First-principles data

| formula | symmetry | case | observed | functional | volume [Å³/atom] |
|---|---|---|---|---|---|
| stannite-type copper cadmium tin selenide | - | at p = 2 GPa | Cu2CdSnSe4 (I-42m) at ambient pressure: volume = 24.26 Å³/atom (diffraction) | DFT (LDA) | 23 |
| tetragonal zirconium oxysulfide | P4/nmm, tetragonal | -0.75% equibiaxial strain in (001) | unstrained ZrOS (P213): volume = 15.40 Å³/atom (diffraction) | DFT (LDA) | 13 |